HSE06 run on NdCrS3 in Pnma (remark: 4f levels left out) finished: theoretical band gap = 1.02 eV
HSE06 run on LiGe2SbTe4 in R3m finished: theoretical band gap = 1.03 eV
HSE06 run on SrTe2 in Pa-3 finished: theoretical band gap = 2.52 eV
r²SCAN run on CaPb3Dy2Ta2O12 in Pc (remark: 4f levels left out) finished: theoretical band gap = 3.58 eV
r²SCAN+rVV10 run on hexagonal gallium telluride in P63/mmc finished: theoretical band gap = 0.50 eV; vs expt.: GaTe (P63/mmc): smallest direct gap = 1.45 eV (film, optical transmission)
r²SCAN+rVV10 run on SnGeS4 in I-42m finished: theoretical band gap = 1.31 eV
HSE06 run on Ra2SiSb4 in I-42d finished: theoretical band gap = 0.69 eV
HSE06 run on Be5Si2N6 in C222 finished: theoretical band gap = 4.43 eV
DD-RSH-CAM with spin-orbit coupling run on RbKPt in Pnma finished: theoretical band gap = 2.39 eV
evGW0 run on cubic zinc sulphide finished: theoretical band gap = 3.93 eV; vs expt.: band gap = 3.6 eV (sphalerite, at Γ)
HSE06 run on ScRhTe in F-43m finished: theoretical band gap = 1.07 eV
r²SCAN run on La2BeO4 in P21/c finished: theoretical band gap = 4.47 eV